r²SCAN gives Sc2FeCoC2 in P42/mcm a mean atomic volume of 13.3 Å³ per atom.

HSE gives CaF$_{6}$Si in Cmc2$_{1}$ a computed minimum vertical gap between the valence and conduction bands of 10.20 eV.

r2SCANh predicts that Ge2ON2 in Cmc21 has a magnetic moment per atom of 0.00 μB per atom.

r2SCAN+rVV10 predicts that Mn$_{4}$SiTe$_{2}$ in I4/mmm has a crystal density of 5.17 g/cc and a cohesive energy of 3.75 eV per atom.

HSE predicts that Cu3BS3 in R-3 has a formation enthalpy of -0.33 eV per atom.

r2SCAN0 predicts that ClLi in Pa$\bar{3}$ has a formation enthalpy of -2.05 eV per atom. Measurements on ClLi (Fm-3m) find a formation enthalpy of -408.5 kJ/mol, or -2.117 eV/atom (compiled standard enthalpy).

r²SCAN predicts that CsF$_{12}$Na$_{3}$Th$_{2}$ in R3 has a tensile modulus of 25 GPa.

GGA-PBE predicts that As$_{2}$Rh in P2$_{1}$/c has a mean atomic volume of 17.8 Å³ per atom.

PBEsol+DMFT at 600 K with a fixed double counting predicts that Co$_{4}$Ga$_{2}$WZr in P4/mmm (double counting: fixed, kelvin: 600) has a magnetic-ion share of the DMFT DOS at the gap edge where that share is smaller (0 if gapless or if a wide band sets the gap) of 0.0 %.

r²SCAN gives Ba$_{2}$FeO$_{6}$Pb in P4mm a maximum local moment m$_{max}$ of 2.94 μ_B, a saturation magnetic polarisation J$_{s}$ of 0.00 T, an absolute DOS spin polarization at E$_{F}$ of 0.0 % and an energy gain of the FM state over the most stable alternative spin configuration of -43 meV per magnetic atom.

r²SCAN predicts that BiCuF$_{6}$ in P2$_{1}$/c has a crystal density of 5.27 g/cc, an energy above the lowest-energy combination of other phases of 36 meV/atom and a cohesive energy of 3.53 eV per atom.

r2SCAN+U predicts that CoCs$_{3}$F$_{6}$ in C2/m has a mean atomic volume of 20.8 Å³ per atom.